DFT results

SnSi4Ge5 (I-4) by PET-OMat-S (machine-learned potential) (remark: without LO-TO splitting) → highest zone-center phonon 387 cm⁻¹
ε-Cu3Sn (Pmmn), -3% uniaxial strain along [001] by GGA-PBE → theoretical band gap 0.0 eV; vs expt.: unstrained Cu3Sn (Cmcm): band gap = 0 eV (metallic, no gap)
Hf₂ZrTiO₈ (P-42m) by GLLB-SC → theoretical band gap 5.7 eV
CsAlSe₂ (Fd-3m) by GGA-PBE → theoretical band gap 0.4 eV